compound, space group, case, theory, remark, result, lab value
Fe7Ga, "I4/mmm, #139", -, DFT-PBEsol, -, volume 11.3 Å³/atom, -
Na2Se5, C2/m, -, MN15-L, -, onset of strong absorption (10 per μm) 1.747 eV; reflectance at 589 nm 39.05 %; refractive index at 589 nm 4.078; extinction coefficient at 589 nm 0.988; refractive index at 193 nm 1.484; extinction coefficient at 193 nm 1.398, -
Ga2Si2S5O, "Cm, #8", -, DFT-PBEsol, doubtful, hole mass (harmonic mean over directions) 0.760 m_e, -
La2InTe, "Cmcm, #63", -, DFT-r2SCAN, -, volume 33.8 Å³/atom, -
Co5Al6, "Immm, #71", +1.6% uniaxial strain along [100], r2SCAN+rVV10, -, computed band gap 0.00 eV, -
NbWB2, "P-1, #2", -, PBEsol+DMFT, -, largest lasting moment of a d shell in the paramagnet 0.059 μB; largest instantaneous moment of a d shell 1.677 μB; mass enhancement of the quasiparticles 1.030, -
Cu2Ni3Sn2, "Cm, #8", -, DFT-r2SCAN, -, density of states within about 0.2 eV of the Fermi level 0.614 states/eV per atom, -
Y2HfScZn12, P-6m2, -, DFT-r2SCAN, -, reflectance at 589 nm 62.08 %; refractive index at 589 nm 1.973; extinction coefficient at 589 nm 3.460; refractive index at 193 nm 1.236; extinction coefficient at 193 nm 2.352, -
Sc2Rh4Pd2B, "I4/mmm, #139", -, DFT-HSE06, -, computed band gap 0.00 eV, -
Sn5Ge3Pb4, "P3m1, #156", -, MACE-MPA-0 (machine-learned potential), without LO-TO splitting, highest zone-center phonon frequency 188 cm-1, -
Mg2Pb3S3Se2, R-3m, -, DFT-HSE06, -, computed band gap 1.02 eV, -
OsRhPtNi, "Pmmm, #47", -, SevenNet-0 (machine-learned potential), -, volume 13.9 Å³/atom, -
hexagonal tungsten(VI) oxide, "P6/mmm, #191", +1.12% shear strain between [1-100] and [0001], DFT-HSE06, -, computed smallest direct gap 2.505 eV; energy relative to the unstrained cell 0.403 meV/atom; shear stress 0.751 GPa, "unstrained WO3 (P21/c): smallest direct gap = 3.5 eV (direct optical gap, photoelectrochemical)"
Pb2Zn3STe4, R3m, on the lattice of Cd2Zn3STe4, DFT-PBEsol, doubtful, mean electron effective mass 0.35 m_e, -
tetragonal scheelite lutetium niobate, -, -, r2SCAN+D3(BJ), -, static dielectric constant 21.0, "LuNbO4 (C2/c): static permittivity = 17.4 (ceramic, microwave frequency (GHz))"
BaZnGa2In, "I-4m2, #119", -, DFT-r2SCAN, -, volume 23.8 Å³/atom, -
Mg3HgZn4Se8, P3m1, "-3% biaxial strain in the (0001) plane, other dimensions held", DFT-HSE06, -, mean distance to the nearest neighbour 2.462 Å; shortest distance from Zn to its first shell of neighbours 2.431 Å; longest distance from Zn to its first shell of neighbours 2.455 Å, -
La2PdCuGe2, "P-6m2, #187", -, DFT-r2SCAN, -, computed band gap 0.00 eV, -
C18H18Br2N2O2, "P-1, #2", -, r2SCAN+D3(BJ), -, lattice constant a 4.996 Å; lattice constant b 8.266 Å; lattice constant c 10.46 Å; density 1.793 g/cm³; mean distance to the nearest neighbour 1.161 Å; shortest distance from Br to its first shell of neighbours 1.904 Å, "a = 4.946, b = 8.66, c = 10.729 Å (single crystal, 296 K, single-crystal X-ray diffraction, on the paper's own axes)"
half-Heusler ZrNiSn, F-43m, -, SevenNet-0 (machine-learned potential), -, bulk modulus 116 GPa, -
Sc4CoCu2Ga, "R-3m, #166", -, DFT-PBEsol, -, density of states within about 0.2 eV of the Fermi level 0.623 states/eV per atom, -
beta-acetonitrile (MeCN), "Cmc21, #36", +4.5% uniaxial strain along [010], HSE06+D3, -, mean transverse strain -1.139 %, -
H4MnO2Cl2, "C2/m, #12", +1.5% uniaxial strain along [001], DFT-r2SCAN, not the ground state, lattice constant a 7.308 Å; lattice constant b 8.634 Å; lattice constant c 3.739 Å; density 2.308 g/cm³; mean distance to the nearest neighbour 1.377 Å; shortest distance from H to its first shell of neighbours 0.976 Å, "H4MnO2Cl2 (C2/m): a = 7.406, b = 8.803, c = 3.688 Å (298 K, X-ray powder diffraction, on the paper's own axes); unstrained H4MnO2Cl2 (C2/m): density = 2.259 g/cm³ (298 K, X-ray diffraction)"
BaTa4O6, "P4/mmm, #123", -, HSEsol, -, density of states within about 0.4 eV of the Fermi level 0.135 states/eV per atom, -